crystal; space group; system; method; remark; result; measured
δ-niobium(III) nitride; -; -; AM05; -; cell volume per atom 10.5 Å^3/atom; volume = 10.57 Å³/atom (diffraction)
Sn2Cu; Fm-3m; -; PET-OMat-S (machine-learned potential); -; cell volume per atom 22.9 Å^3/atom; -
trigonal PtHgIn; P3m1, trigonal; -3.6% biaxial strain in the (0001) plane, other dimensions held; CHGNet 0.3.0 (machine-learned potential); -; "strain energy 33.00 meV/atom; average in-plane stress (tensile positive) -7.040 GPa"; -
rhombohedral RuFeSi4; R-3m, rhombohedral; -; MACE-MPA-0 (machine-learned potential); -; "second-order elastic constant C11 170.2 GPa; second-order elastic constant C12 143.6 GPa; second-order elastic constant C13 132.0 GPa; second-order elastic constant C33 180.8 GPa; second-order elastic constant C44 65.22 GPa"; -
chalcopyrite ZnSnP2; I-42d; +1.6% biaxial strain in the (100) plane; PET-OMAD-S+D3(BJ) (machine-learned potential); -; "strain energy 3.217 meV/atom; average in-plane stress (tensile positive) 1.472 GPa"; -
C; Fd-3m; -; RPBE; -; cell volume per atom 5.8 Å^3/atom; volume = 5.67 Å³/atom (293 K, diffraction)
cubic CuAl; Pm-3m, cubic; -; GGA-PBE; -; cell volume per atom 13.4 Å^3/atom; CuAl (C2/m): volume = 14.03 Å³/atom (diffraction)
orthorhombic indium orthovanadate; Cmmm, orthorhombic; -; HSE; -; calculated band gap 1.96 eV; -
Pb5HfCr4O15; Cmm2; -; PBE+U; -; "lattice constant a 5.579 angstrom; lattice constant b 27.90 angstrom; c-axis lattice parameter 4.205 angstrom"; -
orthorhombic Pb2SnSe2Te; Immm, orthorhombic; -; r²SCAN; -; "crystal density 7.448 g/cm^3; average distance from each atom to its closest neighbor 3.074 angstrom; lattice constant a 4.412 angstrom; lattice constant b 6.250 angstrom; c-axis lattice parameter 13.24 angstrom; average nearest-neighbor distance at the 6-coordinate Sn site 3.072 angstrom"; -
tetragonal ThSbSe; P4/nmm, tetragonal; -; GGA-PBEsol; without LO-TO splitting; highest-frequency Γ mode without LO–TO splitting 175 1/cm; -
PbBiO2Cl; Cmcm; -; LDA; -; "G_VRH 25.72 GPa; Hill Young's modulus EH 67.82 GPa"; -
MnFe2Ni9; Cmmm; -; MEAM (force field); without LO-TO splitting; highest-frequency Γ mode without LO–TO splitting 306 1/cm; -
Ga2PAs; P-4m2; -; PBE+D4; -; "second-order elastic constant C33 121.0 GPa; second-order elastic constant C44 61.12 GPa; polycrystalline Poisson's ratio ν (Hill average) 0.244; Vickers hardness (empirical model) 7.226 GPa; vL (polycrystal) 5.442 km s⁻¹; transverse acoustic velocity vT in polycrystalline form 3.165 km s⁻¹"; -
rhombohedral CuNbP2; R-3m, rhombohedral; -; GGA-PBEsol; -; E_f -0.22 eV/atom; -
orthorhombic gold sesquioxide; Fdd2, orthorhombic; -; GGA-PBEsol; -; harmonic average of the effective mass of holes over crystal directions 2.052 mₑ; -
rhombohedral VHfCN; R3m, rhombohedral; -; GGA-PBE; doubtful: it includes the strain energy of another functional's geometry; E_f -1.13 eV/atom; -
trigonal InGaTe2; P-3m1, trigonal; -; PET-OMAD-S+D3(BJ) (machine-learned potential); -; E_f -0.21 eV/atom; -
monoclinic Ta2NbWO8; C2/m, monoclinic; +2.4% biaxial strain in the (001) plane, other dimensions held; GGA-PBE; -; "average distance from each atom to its closest neighbor 2.056 angstrom; shortest Nb nearest-neighbour distance 2.080 angstrom; maximum distance from Nb to its first-shell neighbors 2.135 angstrom"; -
monoclinic LuGa3O6; Cm, monoclinic; -; MACE-MPA-0 (machine-learned potential); -; frequency of the lowest Γ-point optical mode (negative values denote imaginary frequencies) 56.70 1/cm; -
hexagonal manganese diboride; P6/mmm, hexagonal; +0.8% biaxial strain in the (0001) plane; GGA-PBEsol; -; "lattice constant a 3.012 angstrom; c-axis lattice parameter 2.867 angstrom; crystal density 5.645 g/cm^3; average distance from each atom to its closest neighbor 1.910 angstrom; shortest Mn nearest-neighbour distance 2.254 angstrom; maximum distance from Mn to its first-shell neighbors 2.254 angstrom"; unstrained MnB2 (P6/mmm): a = 3.009, c = 3.039 Å, density = 5.3 g/cm³
tetragonal RbNb4O5F; P4/mmm, tetragonal; -; r²SCAN; -; E_f -2.59 eV/atom; -
NbAlB4; Pmmm; +2.4% biaxial strain in the (100) plane; PBE+SOC; -; electronic density of states near the Fermi level (within about 0.2 eV) 0.225 states/eV per atom; -
AuInO2; R-3m; on the lattice of AgInO2; GGA-PBEsol; -; bulk modulus B 133 GPa; -
monoclinic Ir2Co3Ni; C2/m, monoclinic; -1.2% uniaxial strain along [001]; SevenNet-0 (machine-learned potential); -; "strain energy 1.115 meV/atom; axial stress under uniaxial loading (tensile positive) -2.475 GPa"; -
trigonal zinc germanium dinitride; P3m1, trigonal; +1.5% biaxial strain in the (0001) plane; GGA-PBEsol; -; frequency of the lowest Γ-point optical mode (negative values denote imaginary frequencies) 119.7 1/cm; -
InB3N4; C2/m; -; rev-vdW-DF2; -; cell volume per atom 10.6 Å^3/atom; -
CaTl2Sn; P4/mmm; -; PET-OMAD-S (machine-learned potential); -; cell volume per atom 26.5 Å^3/atom; -
rhombohedral Bi2Sb2S3Te3; R3m, rhombohedral; +3% biaxial strain in the (001) plane; LDA; -; "strain energy 13.36 meV/atom; average in-plane stress (tensile positive) 2.492 GPa"; -
KTi2TaO6; P4mm; at 5 GPa; GGA-PBE; not the ground state; "lattice constant a 3.901 angstrom; c-axis lattice parameter 8.111 angstrom; crystal density 5.540 g/cm^3; average distance from each atom to its closest neighbor 1.997 angstrom; shortest K nearest-neighbour distance 2.669 angstrom; maximum distance from K to its first-shell neighbors 2.770 angstrom"; -
CsCl-type MnHg; Pm-3m, cubic; -; GGA-PBE; not the ground state; magnetic moment per atom 1.97 Bohr magnetons per atom; -
rhombohedral GaBNSb; R3m, rhombohedral; -; rev-vdW-DF2; -; cell volume per atom 15.4 Å^3/atom; -